Simulation summary

1. Au2CoIn2 [P3m1]: r²SCAN net spin moment 0.30 μB per atom
2. GeNi5 [C2/m]: GGA-PBEsol net spin moment 0.10 μB per atom
3. FeNiPt [I4mm]: PBEsol+SOC net spin moment 1.25 μB per atom
4. CoIr4 [I4/m]: SCAN+rVV10 net spin moment 0.44 μB per atom
5. N6VWZr4 [C2/m]: r²SCAN (remark: not the ground state) net spin moment 0.21 μB per atom
6. Co2SiTi [Fm-3m]: GGA-PBEsol net spin moment 0.49 μB per atom; vs observed: saturation moment per atom 0.49 μB (L2_1 Heusler, 5 K, SQUID magnetometry)
7. Au10MoW [C2/m]: PBEsol+SOC net spin moment 0.12 μB per atom
8. CoNiAgIr [Pmm2], +1% uniaxial strain along [010], other dimensions held: vdW-DF-cx net spin moment 0.68 μB per atom